DFT results

Q: What does HSEsol give for W₇Mo₂ (P3̄m1) (with the lattice vectors of Ti₂W₇)?
A: The calculated band gap is 0.00 eV.

Task: estimate the HSE06 result for Bi₂O₂S (Fmmm).
Answer: V/N 17.5 A^3/atom

Task: estimate the optB88-vdW result for Cu₃HfS₄ (I4̄2m).
Answer: electronic density of states near the Fermi level (within about 0.2 eV) 1.060 states/eV per atom

Task: estimate the HSE06 result for HgCd₄SeTe₄ (I4̄) ([110] axis strained uniaxially by +2.4%).
Answer: calculated min. direct gap 1.085 eV, strain energy 2.120 meV per atom and σ (uniaxial, tension positive) 0.849 GPa

Q: What does PBEsol+DMFT give for TiSe (P6̄m2)?
A: The largest lasting magnetic moment of any d shell in the paramagnetic regime is 0.070 Bohr magnetons, the highest instantaneous on-site magnetic moment of the d electrons is 1.619 Bohr magnetons and the quasiparticle mass enhancement is 1.230.

Q: What does rMS-RPBEl give for Y3GaSe2 (C2/m)?
A: The electronic density of states near the Fermi level (within about 0.4 eV) is 0.258 states/eV per atom.

Q: What does HSE06+D3(BJ) give for γ-InSe (R3m)?
A: The calculated band gap is 1.15 eV.
Experimentally, it has a band gap of 1.26 eV (300 K, Photoluminescence).

Task: estimate the GFN1-xTB (tight binding) result for MoS3 (Imma) (-2% biaxial strain in the (001) plane).
Answer: lowest zone-center optical phonon frequency (negative if imaginary) 61.08 cm⁻¹

Q: What does r2SCAN give for full-Heusler AlCo₂Mn (+1.6% biaxial strain in (001), no Poisson relaxation)?
A: The electronic density of states near the Fermi level (within about 0.2 eV) is 0.655 states/eV per atom, the average Fermi velocity is 1.885 10⁵ m/s, the electron spin polarization in an energy window around EF is 13.88 %, the maximum local spin moment is 2.992 Bohr magnetons, the strain energy is 7.586 meV per atom and the average of the two in-plane principal stresses (tension taken as positive) is 6.309 GPa.

Task: estimate the PET-OMat-S (machine-learned potential) result for WRuPtNi (Pmmm).
Answer: highest phonon frequency at q = 0 for the cell used in the calculation 212.5 cm⁻¹ and ΔE_mix vs. P4/mmm WRu₂Ni and P4/mmm WPt₂Ni -58.99 meV per atom

Task: estimate the PET-OMat-S+D3(BJ) (machine-learned potential) result for ThK₂Br₆ (P3̄1m).
Answer: GH 3.51 GPa, Hill-averaged Young's modulus 9.29 GPa, elastic modulus C11 19.52 GPa, elastic modulus C12 7.85 GPa, elastic modulus C13 3.78 GPa and elastic modulus C33 12.28 GPa

Task: estimate the HSE06 result for HfSiP2 (Pm).
Answer: V/N 16.5 A^3/atom

Q: What does LDA (VWN) give for Ni₉Pd₂Li (P3̄m1)?
A: The net magnetic moment μ is 0.47 μB per atom.

Q: What does PBEsol+DMFT give for Mn₂Pd₂Sr₂Si₃Ge (C2)?
A: The largest lasting magnetic moment of any d shell in the paramagnetic regime is 2.618 Bohr magnetons and the highest instantaneous on-site magnetic moment of the d electrons is 3.034 Bohr magnetons.

Q: What does PET-MAD-S 1.6 (machine-learned potential) give for Hf₃Sb (Pm3̄n) (with the lattice vectors of Ti₃Sb) (remark: without LO-TO splitting)?
A: The maximum zone-center phonon frequency (no LO-TO splitting) is 231 cm⁻¹.

Task: estimate the r2SCAN result for GaFe₂Y₂ (Immm) (with the lattice vectors of Y₂Ru₂Ga) (remark: without LO-TO splitting).
Answer: maximum zone-center phonon frequency (no LO-TO splitting) 208 cm⁻¹